Calculated properties

We ran DFT (r2SCAN) on NbSiAs (P4/nmm, No. 129) and found that its volume is 16 Å³/atom. In experiments on it, the volume is 16.04 Å³/atom (diffraction).

When a neutral silicon monovacancy (V$_{Si}$) (next to 3 Mo, 2 Si and 4 Ti) in TiMoSi$_{2}$ (titanium molybdenum silicide) (Pmn2$_{1}$, No. 31) (32-atom supercell, elemental reference states) is calculated with DFT (PBEsol) (remark: doubtful: it includes the strain energy of another functional's geometry), the defect formation energy is 2.6 eV.

We ran DFT (PBE) on In$_{3}$Ga$_{2}$P$_{4}$As (R3m, No. 160) and found that its volume is 25 Å³/atom.

When the (11$\bar{2}$0) surface plane of MgZnO$_{2}$ (magnesium zinc oxide) (R$\bar{3}$m, No. 166) (7.5-Å-thick slab) is calculated with PBE+D3, the ionization energy is 4.8 eV.

When a neutral silicon monovacancy (V$_{Si}$) (site 4 of 4) in SnSi$_{4}$CGe$_{4}$ (Cm, No. 8) (simulation box of 30 atoms) is calculated with GFN1-xTB (tight binding), the density of states within about 0.4 eV of the Fermi level is 0.341 states/eV per atom.

When CoNi$_{2}$Si$_{6}$ (cobalt nickel silicide) (P$\bar{3}$m1, No. 164) is calculated with DFT (PBEsol), the lattice constant a is 3.765 Å, the lattice constant c is 9.329 Å, the density is 5.000 g/cm³, the mean distance to the nearest neighbour is 2.292 Å and the shortest distance between two atoms is 2.268 Å.

When SnGe (tin germanide) (I$\bar{4}$m2, No. 119) is calculated with DFT (PBEsol), the volume is 23 Å³/atom.

When the (0001) surface plane of Fe$_{2}$S$_{3}$ (iron sulfide) (R$\bar{3}$c, No. 167) (11.7-Å-thick slab) is calculated with DFT (r2SCAN) (remark: doubtful), the work function is 5.1 eV.

We ran DFT (PBEsol) on a neutral aluminum monovacancy (V$_{Al}$) (11-fold site) in Pt-Al compound Pt$_{2}$Al$_{3}$ (P$\bar{3}$m1, No. 164) (biaxially strained by -0.8% in the (0001) plane, cell of 45 atoms) and found that its mean outward shift of the defect site's first shell of neighbours is -0.044 Å and its largest shift of a host atom is 0.174 Å.

We ran PBEsol+SOC on the rhombohedral Sb(0001) surface (R$\bar{3}$m, No. 166) (7.4-Å-thick slab) (remark: doubtful: it includes the strain energy of another functional's geometry) and found that its surface energy is 0.3 J/m2.

We ran PET-OMat-S (machine-learned potential) on the (110) surface plane of Rh-Co compound RhCo$_{4}$ (I4/m, No. 87) (7.9-Å-thick slab) and found that its surface energy is 2.5 J/m2.

When the (001) surface plane of CdO (cadmium oxide) (Fm$\bar{3}$m, No. 225) (7.0-Å-thick slab) is calculated with PW91, the density of states within about 0.2 eV of the Fermi level is 0.059 states/eV per atom.

We ran DFT-LDA on Zn substituting for Li in LiZrSiP (P4/nmm) (1 in 8) and found that its substitution energy is 0.8 eV.

When GeSb2Te4 (R3m) is calculated with rev-vdW-DF2, the volume is 31 Å³/atom.

When PdPtSi (palladium platinum silicide) (P$\bar{6}$2m, No. 189) is calculated with vdW-DF-C09, the calculated band gap is 0.0 eV.

We ran DFT (PBEsol) on ScIn$_{3}$O$_{6}$ (scandium indium oxide) (R3, No. 146) and found that its elastic constant C13 is 117.0 GPa, its elastic constant C33 is 219.2 GPa and its elastic constant C44 is 65.68 GPa.

We ran DFT (PBE) on the B27 TiSi(100) surface (16.3-Å-thick slab) and found that its surface energy is 2.3 J/m2.

When the (010) surface plane of TiNbO$_{4}$ (titanium niobium oxide) (Pnc2, No. 30) (7.0-Å-thick slab) is calculated with DFT (PBEsol), the mean distance to the nearest neighbour is 1.861 Å, the distance between the film's outermost nuclei is 6.778 Å and the shortest distance between two atoms is 1.804 Å.

We ran DFT (PBEsol) on Al$_{5}$InGa$_{2}$P$_{2}$As$_{6}$ (Pm, No. 6) and found that its volume is 23 Å³/atom.

When L10 NiZn is calculated with SevenNet-l3i5 (machine-learned potential), the volume is 12 Å³/atom. Experimentally, it has a volume of 12.19 Å³/atom (diffraction).

We ran DFT (PBEsol) on a neutral germanium monovacancy (V$_{Ge}$) in Si$_{3}$Ge$_{3}$N$_{8}$ (R3, No. 146) (simulation box of 28 atoms) and found that its net spin moment of the cell is 4 μB and its largest spin moment on one atom is 0.478 μB.

When In$_{2}$AsSb (P3m1, No. 156) is calculated with DFT (PBEsol), the volume is 31 Å³/atom.

When In$_{2}$GaAlAs$_{4}$ (indium gallium aluminum arsenide) (Pmm2, No. 25) is calculated with DFT (PBE), the shear modulus (Hill average) is 30.72 GPa, the Young's modulus (Hill average) is 77.57 GPa, the Poisson's ratio (Hill average) is 0.263, the Vickers hardness (empirical estimate) is 4.638 GPa, the longitudinal speed of sound in a polycrystal is 4.409 km/s and the transverse speed of sound in a polycrystal is 2.501 km/s.

When tetragonal Fe$_{2}$B (I4/mcm, No. 140) is calculated with r2SCAN+rVV10, the net moment is 1.5 μB/atom. As measured, Fe2B (I4/mcm) has a saturation moment per atom of 1.28 μB (Al2Cu type, bulk magnetic measurements).